DFT results

an optimally tuned hybrid (PBE-based) run on cubic TlCl [P2_13] finished: optimally tuned α_SR = 35.8 %, spread of the WF selected for tuning = 3.83 Å²
DFT-PBE run on Mg3FeGe2 [Cmmm] finished: density = 3.76 g/cc, signed distance to the hull of all other phases (positive above) = 197 meV atom⁻¹, crystal binding energy relative to isolated atoms = 2.85 eV atom⁻¹, Fermi-level density of states = 0.36 per eV per atom
DFT-r2SCAN run on cubic NaAuF6 [Fm-3m] finished: volume = 18.1 Å^3/atom
DFT-PBE run on hexagonal CaCdSn [P6_3mc] finished: volume = 27.1 Å^3/atom
DFT-r2SCAN run on TaReIr [P63/mmc] finished: magnetic moment = 0.00 Bohr magnetons per atom
r2SCAN+U run on monoclinic Ag2TiF7 [P2_1] finished: highest magnetic moment on any atom = 0.40 μB, magnetization = 0.00 T, ferromagnetic stabilization energy relative to the lowest competing magnetic order = -46.2 meV per magnetic atom
DFT-r2SCAN run on orthorhombic Sc4P [Pbcm] finished: volume = 22.1 Å^3/atom
an optimally tuned hybrid (PBE-based, with a spin-orbit correction) run on Ba2GaTaO6 [Fm-3m] finished: theoretical smallest vertical gap minus fundamental gap at the optimally tuned hybrid level = 0.00 eV
HSEsol run on RaSrI4 [P212121] finished: magnetic moment = 0.00 Bohr magnetons per atom
DFT-PBE run on cubic RbClO4 [F-43m] finished: theoretical electronic band gap = 5.19 eV
DFT-PBE run on CeGaSb2 [C2221] finished: density = 6.99 g/cc, signed distance to the hull of all other phases (positive above) = 1 meV atom⁻¹, crystal binding energy relative to isolated atoms = 3.71 eV atom⁻¹, Fermi-level density of states = 1.55 per eV per atom
r2SCAN+rVV10 run on tetragonal CsHg3Cl6 [I4/mmm] (remark: the magnetic order is undecided) finished: highest magnetic moment on any atom = 0.19 μB, magnetization = 0.01 T, absolute value of the spin polarization at E_F = 62 %, ferromagnetic stabilization energy relative to the lowest competing magnetic order = 0.0 meV per magnetic atom
DFT-r2SCAN run on cubic V3Be [Pm-3n] finished: magnetic moment = 0.00 Bohr magnetons per atom
DFT-r2SCAN run on WFeSi [Pnma], no spin finished: density = 11.96 g/cc, crystal binding energy relative to isolated atoms = 5.93 eV atom⁻¹, Fermi-level density of states = 0.288 per eV per atom
DFT-HSE06 run on tetragonal TlInTe2 [I-42d] finished: theoretical min. direct gap = 2.26 eV
r2SCAN+U+rVV10 run on monoclinic CsCoO2 [C2/c] finished: theoretical min. direct gap = 2.00 eV
DFT-r2SCAN run on monoclinic Ca3Fe4TiO12 [Cm] finished: theoretical electronic band gap = 0.00 eV
G0W0 with spin-orbit coupling run on orthorhombic KIF5(HF2) [Amm2] finished: theoretical electronic band gap = 8.12 eV
DFT-r2SCAN run on orthorhombic UCoNi [Imma] finished: density = 14.20 g/cc, Fermi-level density of states = 0.98 per eV per atom
DFT-r2SCAN run on monoclinic W16O43Cl10 [P2] finished: heat of formation = -2.09 eV atom⁻¹
r2SCAN+D4 run on orthorhombic PH3 [Pnma] finished: density = 1.03 g/cc, signed distance to the hull of all other phases (positive above) = -20 meV atom⁻¹ [measured: PH3 (phase not stated): density = 0.896 g/cm³ (138 K, X-ray density, X-ray diffraction)]
BEEF-vdW run on cubic Mn2MoAl [Fm-3m] finished: magnetic moment = 0.26 Bohr magnetons per atom
DFT-PBE run on orthorhombic Cs2LiAsO4 [Cmc2_1] finished: volume = 19.8 Å^3/atom [measured: volume = 18.69 Å³/atom (diffraction)]
DFT-r2SCAN run on tetragonal Ru2NbO6 [P4_2/mnm] finished: highest magnetic moment on any atom = 0.70 μB, magnetization = 0.00 T, absolute value of the spin polarization at E_F = 0.0 %, ferromagnetic stabilization energy relative to the lowest competing magnetic order = -59 meV per magnetic atom
the Bethe-Salpeter equation (on r2SCAN's bands) run on monoclinic Li15Lu16AuO32 [Cm] finished: S_1 exciton binding energy (BSE) = 0.669 eV, total oscillator strength per unit volume of the lowest-energy bright exciton = 0.20 per nm³, f_osc (first bright exciton, optimal polarization) = 0.6 per nm³, E(S_1) − E(T_1) = 884.7 meV
r2SCAN+rVV10 run on Nowotny–Juza LiCdP finished: volume = 18.6 Å^3/atom
DFT-HSE06 run on cubic ordered Mg0.75Zn0.25S [P-43m] finished: heat of formation = -1.41 eV atom⁻¹
DFT-r2SCAN run on Y3Mg3Ga2Si [P-6] finished: heat of formation = -0.58 eV atom⁻¹
DFT-r2SCAN run on Ca2NiSi2 [Cmcm] finished: magnetic moment = 0.00 Bohr magnetons per atom
DFT-r2SCAN run on rock-salt CaSe [Fm-3m] finished: volume = 26.1 Å^3/atom
DFT-PBEsol run on HP-Bi2O3, compare: structure finished: PBEsol equilibrium volume = 15.41 Å^3/atom, formation energy calculated with the PBEsol functional = -1.220 eV atom⁻¹ [measured: Bi2O3 (P-421c): volume = 16.88 Å³/atom (diffraction); Bi2O3 (P21/c): formation enthalpy = -571 kJ/mol, or -1.18 eV/atom (298 K)]
r2SCAN+rVV10 run on orthorhombic Ag2Se [Pnma] finished: magnetic moment = 0.00 Bohr magnetons per atom